Simulation summary

As measured, Cu2CdGeS4 (Pmn21) has a band gap of 2.05 eV (orthorhombic wurtzite-like, quoted from earlier experiment).
Task: estimate the HSE06 result for wurtzite-stannite Cu₂CdGeS₄.
Answer: calculated band gap Eg 1.68 eV

Q: What does HSE06 give for LiAgSe [P4/nmm]?
A: The calculated band gap Eg is 1.60 eV.

Q: What does HSE06 give for BaLa₂O₄ [Fd-3m]?
A: The calculated band gap Eg is 4.86 eV.

Q: What does HSE06 give for Li₂CaGeO₄ [I-42m]?
A: The calculated band gap Eg is 6.17 eV.